Computed values

CrSF (Pmmn); HSE06; theoretical minimum vertical gap between the valence and conduction bands: 1.58 eV
ceria (CeO2) (Fm-3m); HSE06; formation energy from the elements: -3.47 eV per atom [experimental value: formation enthalpy = -1083 kJ/mol, or -3.742 eV/atom (298.15 K)]
βII-lithium iron silicate; r²SCANh; formation energy from the elements: -2.46 eV per atom
Ga2BiSb (I-42d); r²SCAN+rVV10; V/N: 29.9 Å^3/atom
Cu2HgSiSeS3 (Cm); r²SCAN's bands fitted to HSE06's (with spin-orbit coupling); HSE06+SOC band gap of the bands used: 1.46 eV
Sc5SbS4(0 0 1) slab (Immm); r²SCAN; work function Φ: 4.13 eV
GaAlSb2 (R3m); derived from AMSET without the carriers' screening of phonons (r²SCAN's bands fitted to HSE06's, with spin-orbit coupling), and from the phonons' Boltzmann equation (r²SCAN+rVV10); figure of merit zT at 600 K and optimal hole doping, with κl scaled from its 300 K value: 0.137
Ce2AlVO6 (P2_1/c); r²SCAN+U; density ρ: 6.61 g cm⁻³; signed distance to the hull of all other phases (positive above): 12 meV atom⁻¹
RbSm(CO3)2 (C2/c); HSE06 (remark: 4f levels left out); theoretical Eg: 6.17 eV
rock-salt LaO (Fm-3m); r²SCAN with the coupling to phonons; r2SCAN Sommerfeld coefficient: 5.20 mJ/(mol K²)
KHo2CuSe4 (Cmcm); r²SCAN; lattice thermal conductivity κa at 300 K from r2SCAN BTE calculations: 2.87 W/(m·K); lattice thermal cond. κ_latt ∥ b (T = 300 K, r2SCAN, Boltzmann eq.): 1.51 W/(m·K); lattice thermal conductivity κL in the c direction at 300 K from the phonon BTE with the r2SCAN functional: 1.59 W/(m·K); Λ50 at 300 K (phonon BTE, r2SCAN): 29.3 nm; r2SCAN-BTE orientationally averaged lattice thermal conductivity at 300 K in the isotopically pure limit: 2.00 W/(m·K); four-phonon scattering fraction for heat-carrying modes at 300 K from the Boltzmann transport equation with r2SCAN: 13.2 %
cubic cadmium sulphide (F-43m); G0W0 from r²SCAN; theoretical Eg (G0W0, target gap for shifting the spectrum): 2.36 eV [experimental value: band gap = 2.41 eV (cubic)]
zincblende magnesium sulfide; r²SCAN; V/N: 22.7 Å^3/atom [experimental value: MgS (Fm-3m): volume = 17.61 Å³/atom (diffraction)]
MgHgSe2 (I-42d); r²SCAN; V/N: 27.8 Å^3/atom
LaSbS3 (P2_1/c); HSE06+D3; formation energy from the elements: -1.38 eV per atom
Zr5AlSn2(4 1 1) slab (I4/mcm); PBEsol; E_surf: 1.81 J/m2
ZnNiGe2O6 (C2/c); HSE06; thermal-conductivity-weighted median phonon mean free path at 300 K from HSE06 BTE calculations: 47.6 nm; four-phonon scattering rate normalized to the total rate for heat-carrying phonons at 300 K (BTE at the HSE06 level): 12.4 %
Mo2MnB2 (P4/mbm); r²SCAN+DMFT at 600 K with a fixed double counting, paramagnetic, from the conductivity under 0.5 eV; effective plasma frequency ωp from the DMFT optical spectral weight below 0.5 eV: 4.54 eV
Cu2CdSiTe2S2 (C2); HSE06; V/N: 23.5 Å^3/atom
Ti5VC5 (C2/m); r²SCAN; plasma energy ħω_p (r2SCAN): 3.27 eV; line resistivity at 8 nm linewidth and 300 K (square cross-section, r2SCAN): 49.0 μΩ·cm; electrical resistivity due to phonon scattering at 77 K, calculated with Ziman's formula and the r2SCAN functional: 1.95 μΩ·cm; Drude momentum relaxation time at T = 300 K calculated with r²SCAN: 13.9 fs; phonon-limited TCR at 300 K: 0.493 % per K; ratio of the largest to the smallest principal resistivity calculated with r2SCAN: 1.26
Pb2TeS (R-3m), (10-14) surface; r²SCAN; IP: 4.68 eV
Na2WO4 (Fd-3m); r²SCAN with the gap of HSE06, with independent particles; extinction coefficient κ of the film at a wavelength of 532 nm: 0.00; Re(ñ) of the film at 532 nm: 1.83
ZnMnGa4Se8 (P-4); r²SCAN+rVV10; modulus of elasticity in shear: 25 GPa; E-modulus: 63 GPa
Sc2Hf3N4(10-14) slab (P-3m1); r²SCAN; E_surf: 1.84 J/m2
C16 Zr2Ni (I4/mcm); r²SCAN; r2SCAN resistivity of a square wire of width 8 nm at 300 K, including any spin-orbit correction: 92.7 μΩ·cm; τ_Drude (300 K, r2SCAN, SOC-corrected where applicable): 6.0 fs; ρph(77 K) from Ziman's formula (r2SCAN, with any SOC correction): 15.70 μΩ·cm; unscreened plasma frequency (r2SCAN, spin-orbit corrected where applicable): 3.07 eV; phonon-limited TCR at 300 K (r2SCAN, including any SOC correction): 0.352 % per K; resistivity along the most resistive direction divided by that along the least resistive (r²SCAN, any spin-orbit correction included): 1.39
Sr2Y3Te6 (C2/m); r²SCAN+rVV10; V/N: 34.0 Å^3/atom
rhombohedral perovskite barium cerate; r²SCAN+rVV10; density ρ: 6.36 g cm⁻³; signed distance to the hull of all other phases (positive above): -33 meV atom⁻¹; crystal binding energy relative to isolated atoms: 6.50 eV per atom [experimental value: BaCeO3 (tetragonal): density = 6.363 g/cm³]
SrAg2GeTe4 (I222), (031) surface; r²SCAN; E_surf: 0.29 J/m2
MgCdSi2P4 (I-4); Boltzmann equation in r²SCAN; wave-like tunneling fraction of the lattice thermal conductivity at 300 K from the Boltzmann transport equation with r2SCAN: 0.76 %; κL,max/κL,min at 300 K (r2SCAN, BTE): 1.10; lattice contribution to the thermal conductivity along the least conducting axis at 300 K, calculated by solving the BTE with the r²SCAN functional: 12.63 W/(m·K); ⟨Γ/ω⟩ (phonon BTE, r2SCAN, 300 K): 0.74 %; average lattice thermal conductivity at 300 K from the Boltzmann transport equation with r2SCAN: 13.51 W/(m·K)
ZnBe3Te4 (P-43m); r²SCAN's bands fitted to HSE06's (with spin-orbit coupling); HSE06+SOC band gap of the bands used: 2.38 eV
Y5S6 (C2/m); r²SCAN+rVV10; total magnetic moment per atom: 0.00 μB per atom
La2FeAlO6 (R-3); r²SCAN+U; mean free path at which the normalized cumulative κph reaches 0.5 at 300 K in r²SCAN+U BTE calculations: 3.3 nm; Γ_4ph/Γ_total of heat-carrying phonons at 300 K (r2SCAN+U, BTE): 15.4 %